Calculated properties

B4 Hf1 Zr1 [Pmmm, #47] was studied in GGA-PBEsol, where its ρ(300 K) equals 4.8 μΩ cm. Within vdW-DF3-opt2, Cs1 N4 Rb1 V2 [F-43m, #216] is found to have a bulk modulus B of 110 GPa. Br2 Cs1 I4 In2 Y1 [P1, #1] (uniaxial ε_[001] = +2%, ε⊥ = 0) was studied in r2SCAN meta-GGA (remark: without LO-TO splitting), where its ω_max(Γ) equals 175 1/cm. Within HSE06 hybrid DFT, L12 TiRh3 (+1.5% [111] uniaxial strain) is found to have a V/N of 13.9 Å^3/atom. When unstrained TiRh3 (Pm-3m) is measured, the volume is 13.96 Å³/atom (diffraction). Within SCAN+rVV10, Bi1 Mg2 Sb1 Sr1 [Cmcm, #63] is found to have a computed electronic band gap of 0.24 eV. In2GaAsSb2 [P-4m2] (at 8 GPa) was studied in vdW-DF3-opt2, where its computed electronic band gap equals 0.00 eV. Within r2SCAN meta-GGA, Mg4 S2 Se1 Te1 [Pm, #6] is found to have an effective mass of electrons of 0.25 m_e. Within r2SCAN meta-GGA, Te4 Zr1 [P4/mcc, #124] is found to have a V/N of 32.6 Å^3/atom. Within BEEF-vdW, Ti4Mo3Ir [Pmmm] is found to have a DOS within ~0.2 eV of EF of 1.154 states/eV per atom. Within r2SCAN meta-GGA, As1 B2 In2 N2 Sb1 [Cm, #8] is found to have a lowest Γ-point phonon frequency excluding acoustic modes (imaginary reported as negative) of 77.68 1/cm. Within SevenNet-0 (machine-learned potential), C5 Hf1 Si4 [P3m1, #156] (remark: doubtful: the cell is unstable against strain in DFT) is found to have a bulk modulus B of 208 GPa. Al4 Pt1 Rh3 [Pmmm, #47] (under 6 GPa pressure) was studied in HSE06 hybrid DFT, where its V/N equals 13.1 Å^3/atom. Al1 H1 O3 Sr2 [I4mm, #107] was studied in r2SCAN+D3(BJ), where its one-third of the trace of the high-frequency dielectric tensor equals 3.542, its polarization-averaged long-wavelength refractive index equals 1.882 and its ne − no equals 0.021. MgZn2S2Te [Imm2] (-1.6% uniaxial strain along [100]) was studied in r2SCAN meta-GGA, where its V/N equals 23.3 Å^3/atom. Pb2 S3 Se1 Sn2 [R3m, #160] was studied in r2SCAN meta-GGA, where its V/N equals 26.5 Å^3/atom. Within r2SCAN meta-GGA, Mo1 Si1 Ti1 [Ima2, #46] is found to have a total EPC strength λ of 0.289 and an electronic mean free path ℓ at 300 K of 4.854 nm.